| Formula | Space group | System | Theory | V/N [A^3/atom] | measured |
|---|---|---|---|---|---|
| NiCu2 | I4/mmm | -0.8% uniaxial strain along [110] | PBEsol | 10.9 | - |
| CaO2 | No. 33 | (001)-plane biaxial strain: -2% | r2SCAN | 12.1 | - |
| VP | P-6m2 | - | r²SCAN+rVV10 | 13.2 | VP (P63/mmc): volume = 13.62 Å³/atom (diffraction) |
| Ta2PtPd | No. 65 | - | PBEsol | 15.8 | - |
| AsNO | No. 24 | - | BEEF-vdW | 15.5 | - |
| Ni4NbV3 | No. 139 | - | r2SCAN | 12.2 | - |
| Si2STeSe2 | No. 8 | - | r²SCAN+D3(BJ) | 29.6 | - |
| Bi3O4Br | No. 123 | - | HSE06 | 18.1 | Bi3O4Br (Pnna): volume = 19.23 Å³/atom (diffraction) |
| LaYMn2Rh2P4 | No. 21 | - | MACE-MPA-0 (machine-learned potential) | 15.7 | - |
| Ga4Al2AsP5 | No. 8 | - | PBEsol | 20.6 | - |
| Ba2HfSe4 | No. 139 | - | PBEsol | 30.1 | - |
| AcHgO6I | No. 149 | - | r²SCAN+rVV10 | 15.5 | - |